Ca2CdSO6 (R-3) by DFT-HSE06 -> calculated minimum direct band gap 4.051 eV
InGaSSe (Cm) by optB86b-vdW -> calculated minimum direct band gap 0.427 eV
LaBiO2I2 (P4mm) by DFT-HSE06 -> calculated minimum direct band gap 2.822 eV, directionally averaged hole effective mass (harmonic mean) 0.695 m_e
MgZnPb2Br8 (C2/m), uniaxial ε_[010] = -4.5%, ε⊥ = 0 by HSE06+D3(BJ) -> calculated minimum direct band gap 3.557 eV, E(ε) − E(0) 9.527 meV per atom, σ (uniaxial, tension positive) -2.437 GPa
YBiO2I2 (P4mm), under biaxial strain of +3% in the (001) plane by evGW@r2SCAN -> calculated minimum direct band gap 3.626 eV
GaScIn2N4 (Cm), under biaxial strain of +1% in the (100) plane by DFT-HSE06 -> calculated minimum direct band gap 2.539 eV, E(ε) − E(0) 3.236 meV per atom, mean biaxial stress (tension positive) 4.449 GPa
BaMgPH (P3m1) by DFT-r2SCAN -> calculated minimum direct band gap 2.876 eV
barium metatantalate (P-31m) by DFT-HSE06 -> calculated minimum direct band gap 6.022 eV; vs measured: BaTa2O6 (tetragonal, P4/mbm): band gap 3.8 eV
KRhS2 (P-3m1) by DFT-HSE06 -> calculated minimum direct band gap 2.379 eV
B2NP (P-4m2) by GW (G0W0 from PBE) -> calculated minimum direct band gap 1.265 eV
Cs2SrF4 (I4/mmm), -0.5% biaxial strain in the (001) plane by HISS+SOC -> calculated minimum direct band gap 8.708 eV, E(ε) − E(0) 0.267 meV per atom, mean biaxial stress (tension positive) -0.360 GPa
hexagonal zinc telluride (P63mc), uniaxial ε_[11-20] = +1.5%, ε⊥ = 0 by DFT-HSE06 -> calculated minimum direct band gap 2.162 eV; vs measured: ZnTe (P63mc): band gap 2.3 eV (nanostructure, micro-photoluminescence of single nanowires at room temperature)
SnGeSe4 (I-4) by DFT (LDA) -> calculated minimum direct band gap 1.277 eV
Al3Ga2Sb2As3 (Cm), +1% (001) biaxial strain, out-of-plane dimension fixed by DFT-HSE06 -> calculated minimum direct band gap 1.645 eV, E(ε) − E(0) 2.437 meV per atom, mean biaxial stress (tension positive) 1.514 GPa
CaMg2Te3 (Immm) by DFT (LDA) -> calculated minimum direct band gap 1.555 eV
GaAl3P3As (Pmm2) by DFT (LDA) -> calculated minimum direct band gap 1.393 eV
cadmium hafnate (R-3) by DFT-HSE06 -> calculated minimum direct band gap 4.531 eV
Sn3SeS5 (P3m1), +1.5% (0001) biaxial strain, out-of-plane dimension fixed by GW (G0W0 from HSE06) -> calculated minimum direct band gap 2.354 eV
MgCd3S4 (P3m1) by DFT-HSE06 -> calculated minimum direct band gap 2.538 eV
K2CaCd2Te4 (C2/m) by r2SCAN+SOC -> calculated minimum direct band gap 1.611 eV
GaAl3As4 (P-43m) by DFT-HSE06 -> calculated minimum direct band gap 2.099 eV; vs measured: Ga0.25Al0.75As (alloy, F-43m): smallest direct gap 2.42 eV (300 K, Schottky barrier photoresponse)
NaLiCdO2 (P3m1), +3% (11-20) biaxial strain, out-of-plane dimension fixed by DFT-HSE06 -> calculated minimum direct band gap 2.295 eV
wurtz-stannite Cu2CdSiS4, at 10 GPa by DFT-HSE06 -> calculated minimum direct band gap 2.722 eV; vs measured: Cu2CdSiS4 (orthorhombic, Pmn21) at ambient pressure: band gap 2.45 eV
PtTeBr2 (P21/m) by HSEsol -> calculated minimum direct band gap 1.918 eV
aluminum nitride, under biaxial strain of -2.25% in the (11-20) plane by PBE0 -> calculated minimum direct band gap 6.503 eV; vs measured: unstrained AlN (P63mc): band gap 6.28 eV
cesium calcium chloride (P4/mbm) by DFT-r2SCAN (remark: doubtful) -> calculated minimum direct band gap 6.154 eV
Ga2PAs (P3m1) by HISS -> calculated minimum direct band gap 1.993 eV; vs measured: GaP0.5As0.5 (alloy, F-43m): smallest direct gap 2.04 eV (polycrystal, 1e+17 carriers per cm³, 300 K, electroreflectance)
In4GaP4Sb (Imm2), at 6 GPa by DFT-HSE06 -> calculated minimum direct band gap 1.174 eV
MgCd4O5 (I-4), -0.75% uniaxial strain along [001] by PBEsol0+SOC -> calculated minimum direct band gap 2.231 eV, E(ε) − E(0) 0.081 meV per atom, σ (uniaxial, tension positive) -0.230 GPa
alpha-tungsten(VI) oxide (P4/ncc), +1.5% strain applied along the [110] axis by rev-vdW-DF2 -> calculated minimum direct band gap 0.911 eV; vs measured: unstrained WO3 (P21/c): smallest direct gap 3.5 eV (direct optical gap, photoelectrochemical)
barium calcium tungstate (C2/m) by DFT-r2SCAN -> calculated minimum direct band gap 3.356 eV; vs measured: Ba2CaWO6 (I4/m): band gap 3.6 eV (powder, diffuse reflectance)
Mg2ZnSSe2 (Cmc21) by HSE12 -> calculated minimum direct band gap 3.874 eV